Formula & Space group & System & Method & Remark & Result & experiment \\
\hline
yttrium scandium indium nitride (YSc₂InN₄) & I4/mmm & - & LDA & - & electron effective mass 0.31 electron masses & - \\
Al₂PTaO₈ & Cmmm & - & TASK & - & hole mass (harmonic mean over directions) 1.855 m_e & - \\
tetragonal strontium carbide & - & -4.5% biaxial strain in the (001) plane & SCAN0 & - & calculated smallest direct gap 4.461 eV & - \\
CuZn2Ga & P63/mmc & - & r²SCAN & - & density 7.611 g/cm³; mean distance to the nearest neighbour 2.455 Å; lattice constant a 4.167 Å; lattice constant c 7.663 Å; mean distance from the Cu site to its 11 nearest neighbours 2.610 Å & - \\
SnGe3Se3Te & Pm & - & r2SCAN+rVV10 & without LO-TO splitting & highest zone-center phonon 225 cm⁻¹ & - \\
V₅Ru intermetallic & Cmmm & - & HSE03+SOC & - & volume 13.0 Å³ per atom & - \\
AlLa₂ intermetallic & P4/mmm & - & AM05 & - & density of states within about 0.2 eV of the Fermi level 1.001 states/eV per atom & - \\
WP & I41md & - & optB88-vdW & - & density of states within about 0.2 eV of the Fermi level 0.564 states/eV per atom; mean Fermi velocity 4.499 10⁵ m/s; energy relative to the Pnma structure 11.79 meV/atom & - \\
CuCo2Al3 & P4/mmm & - & GGA-PBEsol & - & lowest optical phonon at the zone centre (negative if imaginary) 136.8 cm⁻¹ & - \\
Na₂In₂OSe₃ & C2 & - & GGA-PBEsol & without LO-TO splitting & highest zone-center phonon 514 cm⁻¹ & - \\
cesium sodium lithium fluoride (Cs₂Na₃LiF₆) & C2 & - & GGA-PBEsol & - & mean electronic relative permittivity 2.218; long-wavelength refractive index (mean over directions) 1.489 & - \\
TiCrNiAl intermetallic & F4̄3m & - & GGA-PBEsol & - & density of states within about 0.2 eV of the Fermi level 1.470 states/eV per atom; mean Fermi velocity 1.261 10⁵ m/s; spin polarisation near the Fermi level -78.77 %; shear modulus (Hill average) 55.33 GPa; Young's modulus (Hill average) 149.5 GPa; elastic constant C11 204.6 GPa & - \\
PInO₃ & Cmc2₁ & - & r²SCAN & - & static dielectric constant 10.7 & - \\
cesium silver chloride (Cs₅AgCl₄) & I4/mmm & - & r²SCAN & - & electron effective mass 0.40 electron masses & - \\
AgGa₇ intermetallic & Fm3̄m & - & LDA & - & formation energy 0.02 eV per atom & - \\
cesium silver cadmium telluride (CsAgCdTe₂) & I4̄m2 & - & GGA-PBEsol & - & elastic constant C13 14.74 GPa; elastic constant C33 31.72 GPa; elastic constant C44 3.71 GPa; Poisson's ratio (Hill average) 0.353; longitudinal speed of sound in a polycrystal 2.321 km/s; transverse speed of sound in a polycrystal 1.106 km/s & - \\
GeSn3 & I-42d & - & MACE-MPA-0 (machine-learned potential) & - & formation energy 0.03 eV per atom & - \\
Nb₂Co intermetallic & I4/mcm & +3% biaxial strain in the (110) plane, other dimensions held & r²SCAN & without LO-TO splitting & highest zone-center phonon 267 cm⁻¹ & - \\
Be2SnZn2Te5 & Imm2 & - & r²SCAN & - & volume 28.3 Å³ per atom & - \\
CSi3 & P3m1 & - & r²SCAN & - & density 2.716 g/cm³; mean distance to the nearest neighbour 2.027 Å; lattice constant a 3.403 Å; lattice constant c 5.871 Å; mean distance from the C site to its 4 nearest neighbours 2.009 Å & - \\
CuPdAg4 & Pmmm & - & HSE06 & doubtful & density of states within about 0.2 eV of the Fermi level 0.210 states/eV per atom & - \\
GeV2C2Sn & P3m1 & - & r²SCAN & - & density 5.489 g/cm³; mean distance to the nearest neighbour 2.099 Å; lattice constant a 3.357 Å; lattice constant c 9.836 Å; mean distance from the V site to its first shell of neighbours 1.999 Å & - \\
AcAg₂BS₄ & I222 & - & DD-PBE0 & - & calculated band gap 1.54 eV & - \\
W2SiGe & P2/m & - & r²SCAN & - & volume 15.0 Å³ per atom & - \\
Zr₂AuGa intermetallic & I4/mmm & - & r²SCAN & - & density of states within about 0.2 eV of the Fermi level 0.850 states/eV per atom; mean Fermi velocity 4.344 10⁵ m/s; Drude plasma energy (along c) 4.102 eV; resistivity times mean free path, ρλ (mean over directions) 9.657 10⁻¹⁶ Ω m²; resistivity times mean free path, ρλ (in the basal plane) 8.119 10⁻¹⁶ Ω m²; resistivity times mean free path, ρλ (along c) 15.55 10⁻¹⁶ Ω m² & - \\
NbRh intermetallic & Pm3̄m & - & MACE-MPA-0 (machine-learned potential) & - & volume 16.6 Å³ per atom & NbRh (P4/mmm): volume 15.38 Å³/atom (diffraction) \\
In₂Sn intermetallic & C2/m & - & LDA & doubtful & density of states within about 0.2 eV of the Fermi level 0.442 states/eV per atom & - \\
Li₂Al₂SSe₃ & C2 & - & PET-OMAD-S (machine-learned potential) & without LO-TO splitting & highest zone-center phonon 406 cm⁻¹ & - \\
KNa₄CuO₂Se & P4/mmm & - & r²SCAN & - & hole mass (harmonic mean over directions) 2.102 m_e & - \\
RbZn₂BO₃Cl₂ & R32 & at 6 GPa & r²SCAN & - & lattice constant a 4.996 Å; lattice constant c 22.25 Å; density 3.582 g/cm³; mean distance to the nearest neighbour 1.858 Å; shortest distance from O to its first shell of neighbours 1.368 Å; longest distance from O to its first shell of neighbours 1.368 Å & RbZn2BO3Cl2 (R32) at ambient pressure: a = 4.961, c = 27.221 Å (single crystal, 293 K, single-crystal X-ray diffraction) \\
molybdenum tungsten selenide (Mo₂WSe₆) & Cm & at 1 GPa & r2SCAN+D3(BJ) & without LO-TO splitting & highest zone-center phonon 348 cm⁻¹ & - \\
Ge4SSeTe2 & R3m & - & rev-vdW-DF2 & - & formation energy -0.24 eV per atom & - \\